Simulation summary

crystal	space group	method	remark	result	observed
Sc2V2O7	Fd-3m	r2SCAN+U	-	maximum atomic magnetic moment μ_max 0.82 μB; net magnetization 0.20 T; magnetic energy difference ΔE = E_other − EFM (lowest-energy other order) 5.1 meV per magnetic atom	-
Hf7Re(P2O7)8	P1	r²SCAN	the magnetic order is undecided	maximum atomic magnetic moment μ_max 1.47 μB; net magnetization 0.03 T; magnetic energy difference ΔE = E_other − EFM (lowest-energy other order) 0.0 meV per magnetic atom	-
YMnB	P4/nmm	r2SCAN+rVV10	-	maximum atomic magnetic moment μ_max 2.09 μB; net magnetization 0.48 T; magnitude of the spin polarization at the Fermi level 10 %; magnetic energy difference ΔE = E_other − EFM (lowest-energy other order) 4 meV per magnetic atom	-
Sc2TaCo5B2	P4/mbm	r²SCAN	the magnetic order is undecided	maximum atomic magnetic moment μ_max 0.87 μB; net magnetization 0.11 T; magnitude of the spin polarization at the Fermi level 39 %; magnetic energy difference ΔE = E_other − EFM (lowest-energy other order) -1 meV per magnetic atom	-
Ca2RuO4 (dicalcium ruthenate)	Pbca	r²SCAN	-	maximum atomic magnetic moment μ_max 1.10 μB; net magnetization 0.00 T; magnetic energy difference ΔE = E_other − EFM (lowest-energy other order) -2 meV per magnetic atom	ordered moment 1.3 μB (for Ru, by neutron diffraction, on a powder)
Fe5Ni7	C2/m	r2SCAN+rVV10	-	maximum atomic magnetic moment μ_max 2.99 μB; net magnetization 1.69 T; magnitude of the spin polarization at the Fermi level 56 %; magnetic energy difference ΔE = E_other − EFM (lowest-energy other order) 66 meV per magnetic atom	-
NaCrSi2O6	C2/c	HSE	the magnetic order is undecided	maximum atomic magnetic moment μ_max 2.43 μB; net magnetization 0.33 T; magnetic energy difference ΔE = E_other − EFM (lowest-energy other order) 0.0 meV per magnetic atom	ordered moment 2.3 μB (for Cr)
Rb2KFeF6	Fm-3m	r2SCAN+U	the magnetic order is undecided	maximum atomic magnetic moment μ_max 4.09 μB; net magnetization 0.33 T; magnetic energy difference ΔE = E_other − EFM (lowest-energy other order) 0.0 meV per magnetic atom	-
LiTiVO4	P43	r2SCAN+U	-	maximum atomic magnetic moment μ_max 1.48 μB; net magnetization 0.00 T; magnetic energy difference ΔE = E_other − EFM (lowest-energy other order) -5 meV per magnetic atom	-
trirutile cobalt antimonate	-	r²SCAN	-	maximum atomic magnetic moment μ_max 2.56 μB; net magnetization 0.00 T; magnetic energy difference ΔE = E_other − EFM (lowest-energy other order) -6 meV per magnetic atom	ordered moment 3.3 μB (powder, for Co, neutron diffraction)
LiMn2O3	P1	r2SCAN+U	-	maximum atomic magnetic moment μ_max 4.13 μB; net magnetization 0.00 T; magnetic energy difference ΔE = E_other − EFM (lowest-energy other order) -44 meV per magnetic atom	-
Cs3SrCu4(SO4)8	P1	r2SCAN+U	the magnetic order is undecided	maximum atomic magnetic moment μ_max 1.03 μB; net magnetization 0.05 T; magnetic energy difference ΔE = E_other − EFM (lowest-energy other order) -2 meV per magnetic atom	-
Bi2RuO6	P42/mnm	r²SCAN	-	maximum atomic magnetic moment μ_max 1.20 μB; net magnetization 0.00 T; magnitude of the spin polarization at the Fermi level 0.00 %; magnetic energy difference ΔE = E_other − EFM (lowest-energy other order) -14 meV per magnetic atom	-
Sr7AgRu8F48	P-1	r²SCAN	the magnetic order is undecided	maximum atomic magnetic moment μ_max 1.27 μB; net magnetization 0.24 T; magnetic energy difference ΔE = E_other − EFM (lowest-energy other order) 1 meV per magnetic atom	-
Ba24RuV7O40	Imm2	r²SCAN	the magnetic order is undecided	maximum atomic magnetic moment μ_max 0.69 μB; net magnetization 0.05 T; magnitude of the spin polarization at the Fermi level 99 %; magnetic energy difference ΔE = E_other − EFM (lowest-energy other order) 0.0 meV per magnetic atom	-
Gd2HgO4	C2/m	r2SCAN+rVV10	the magnetic order is undecided	maximum atomic magnetic moment μ_max 6.84 μB; net magnetization 0.00 T; magnetic energy difference ΔE = E_other − EFM (lowest-energy other order) -4 meV per magnetic atom	-
Ca5Zn3	I4/mcm	r²SCAN	-	maximum atomic magnetic moment μ_max 0.19 μB; net magnetization 0.02 T; magnitude of the spin polarization at the Fermi level 5 %; magnetic energy difference ΔE = E_other − EFM (lowest-energy other order) 10 meV per magnetic atom	-
YCu3Ni4O12	Im-3	r²SCAN	-	maximum atomic magnetic moment μ_max 0.90 μB; net magnetization 0.25 T; magnitude of the spin polarization at the Fermi level 100 %; magnetic energy difference ΔE = E_other − EFM (lowest-energy other order) 61 meV per magnetic atom	-
CeScSi-type TbTiGe	-	r²SCAN	4f moments left out	maximum atomic magnetic moment μ_max 1.02 μB; net magnetization 0.35 T; magnitude of the spin polarization at the Fermi level 35 %; magnetic energy difference ΔE = E_other − EFM (lowest-energy other order) 90 meV per magnetic atom	TbTiGe (P4/nmm): ordered moment 9 μB (for Tb, give or take 0.6, at 2 K, by neutron diffraction, on a powder)
ericlaxmanite (Cu4O(AsO4)2)	-	r²SCAN	-	maximum atomic magnetic moment μ_max 0.66 μB; net magnetization 0.00 T; magnetic energy difference ΔE = E_other − EFM (lowest-energy other order) -20 meV per magnetic atom	-
double perovskite Sr2CaReO6	-	r²SCAN	the magnetic order is undecided	maximum atomic magnetic moment μ_max 0.43 μB; net magnetization 0.08 T; magnitude of the spin polarization at the Fermi level 100 %; magnetic energy difference ΔE = E_other − EFM (lowest-energy other order) 2 meV per magnetic atom	-
CuAl2-type iron distannide	-	BEEF-vdW	-	maximum atomic magnetic moment μ_max 2.13 μB; net magnetization 0.00 T; magnitude of the spin polarization at the Fermi level 0.00 %; magnetic energy difference ΔE = E_other − EFM (lowest-energy other order) -49 meV per magnetic atom	ordered moment 1.6 μB (tetragonal, for Fe, neutron diffraction)
BiMnO(AsO4)	P-1	r²SCAN	-	maximum atomic magnetic moment μ_max 4.16 μB; net magnetization 0.00 T; magnetic energy difference ΔE = E_other − EFM (lowest-energy other order) -8 meV per magnetic atom	-
Y3AgN	Pm-3m	r²SCAN	-	maximum atomic magnetic moment μ_max 0.12 μB; net magnetization 0.13 T; magnitude of the spin polarization at the Fermi level 35 %; magnetic energy difference ΔE = E_other − EFM (lowest-energy other order) 12 meV per magnetic atom	-
CuNi3O4	Cmmm	r2SCAN+U+rVV10	the magnetic order is undecided	maximum atomic magnetic moment μ_max 1.66 μB; net magnetization 0.00 T	-
Pm2Eu	I4/mmm	r²SCAN	4f moments left out	maximum atomic magnetic moment μ_max 7.27 μB; net magnetization 0.77 T; magnitude of the spin polarization at the Fermi level 54 %; magnetic energy difference ΔE = E_other − EFM (lowest-energy other order) 66 meV per magnetic atom	-
barite-type barium manganate	-	r2SCANh	the magnetic order is undecided	maximum atomic magnetic moment μ_max 0.78 μB; net magnetization 0.13 T; magnetic energy difference ΔE = E_other − EFM (lowest-energy other order) 1 meV per magnetic atom	-
HfCuAl	Amm2	r²SCAN	-	maximum atomic magnetic moment μ_max 0.52 μB; net magnetization 0.22 T; magnitude of the spin polarization at the Fermi level 1 %; magnetic energy difference ΔE = E_other − EFM (lowest-energy other order) 12 meV per magnetic atom	-
Sr23Ca8CrO32	P4/mmm	r2SCAN0	the magnetic order is undecided	maximum atomic magnetic moment μ_max 3.38 μB; net magnetization 0.05 T	-
NiPt2Zn	Cmmm	r²SCAN	the magnetic order is undecided	maximum atomic magnetic moment μ_max 0.88 μB; net magnetization 0.24 T; magnitude of the spin polarization at the Fermi level 42 %; magnetic energy difference ΔE = E_other − EFM (lowest-energy other order) 0.0 meV per magnetic atom	-
double perovskite LiLa2ReO6	-	r2SCAN+rVV10	-	maximum atomic magnetic moment μ_max 0.84 μB; net magnetization 0.00 T; magnetic energy difference ΔE = E_other − EFM (lowest-energy other order) -4 meV per magnetic atom	-
Zn16TaSi15O48	P1	r²SCAN	the magnetic order is undecided	maximum atomic magnetic moment μ_max 0.14 μB; net magnetization 0.01 T	-